Computed values

[r²SCAN] Sc21N11 in R3, #146, without spin polarization: mass per unit volume = 3.63 g/cm^3, cohesive energy (E_coh) = 5.72 eV/atom, DOS at EF = 0.915 per eV per atom
[r²SCAN] L10 PdZn in P4/mmm, (112) surface: surface energy γ = 1.56 J m-2
[r²SCAN] ScHf3N in Pm-3m, #221, (111) surface plane: surface energy γ = 1.75 J m-2
[HSE06] Mg2Si in Fm-3m, #225: calculated direct band gap = 2.54 eV [measured: smallest direct gap = 2.27 eV (antifluorite, E0 transition at k = 0, tentative assignment, electroreflectance)]
[r²SCAN] Rb2NpF6 in Cmcm, #63: cell volume per atom = 17.4 A^3/atom
[HSE06] orthorhombic BaF2 in Pnma: calculated band-gap energy = 9.14 eV [measured: BaF2 (Fm-3m): band gap = 10.5 eV]
[HSE06] X2 phase Y2SiO5: calculated direct band gap = 6.51 eV [measured: optical gap = 6.69 eV (8 K)]
[r2SCANh] La12NbSb3O28 in C2/m, #12: calculated band-gap energy (incl. SOC) = 4.77 eV, mass per unit volume = 6.50 g/cm^3, ΔE vs. competing phases = 0 meV atom⁻¹
[HSE06] double perovskite Sr2YTaO6: calculated direct band gap = 5.55 eV, mass per unit volume = 6.40 g/cm^3, ΔE vs. competing phases = -36 meV atom⁻¹ [measured: optical gap = 4.7 eV (at room temperature, from the onset of optical absorption)]
[HSE06] YRuO4 in Pc, #7: calculated direct band gap = 2.09 eV, calculated band-gap energy (incl. SOC) = 1.99 eV
[the study of a defect (r2SCAN, against HSE06's band edges)] Ba5Ge2N6 in C2/c, #15, Zn-for-Ge substitution: ΔHf of the defect at EF = E_VBM + Eg/2 in its most favorable growth limit = 1.72 eV, formation energy of the defect on its preferred site (Fermi level at midgap, most favourable chemical potentials) = 1.72 eV
[r²SCAN] CaY2BeO5 in Pnma, #62: calculated band-gap energy = 3.77 eV
[r²SCAN] Ag4SnP10 in R3m, #160: bulk elastic modulus = 67 GPa
[r²SCAN] Nb2Pt3 in Immm, (001) surface: work function Φ = 5.22 eV
[r²SCAN] Y4Pd12P in Im-3m, #229, (111) surface plane: surface energy γ = 1.38 J m-2
[r²SCAN] CaTi2O5 in Pmmn, #59, (001) surface plane: surface energy γ = 0.84 J m-2
[vdW-DF-cx] ScSe3 in Cmcm, #63: total magnetic moment per atom = 0.00 Bohr magnetons per atom
[band alignment in G0W0 (on r2SCAN's bands)] HgCd3Te4 in I-42m, (110) surface: G0W0 ionization potential = 6.12 eV, electron affinity χ of the lowest-energy surface from G_0W_0 = 4.85 eV
[r2SCAN+rVV10] RbCu2TaTe4 in Ama2, #40, neutral Cu vacancy, Cu-rich conditions: energy of formation = 0.99 eV
[r²SCAN] Fe6CoGe in R-3m, #166: energy cost of the most favourable interchange of two atoms of different species = -0.24 eV
[PET-MAD] IrAl3 in P63/mmc, #194, (11-20) surface plane: E_ads(CO, molecular) (MLIP energies and geometries) = -1.35 eV
[r2SCAN+rVV10] rock-salt HgSe in Fm-3m, #225, without spin polarization: E_form = -0.14 eV/atom [measured: HgSe (F-43m): formation enthalpy = -10.35 kcal/mol (298 K)]
[HSE06] Li2GeF6 in P42/mnm, #136: total magnetic moment per atom = 0.00 Bohr magnetons per atom
[r2SCAN+rVV10] BaSrAs3 in Pnna, #52, (301) surface plane (remark: perhaps lowered by a distortion): surface energy γ = 0.53 J m-2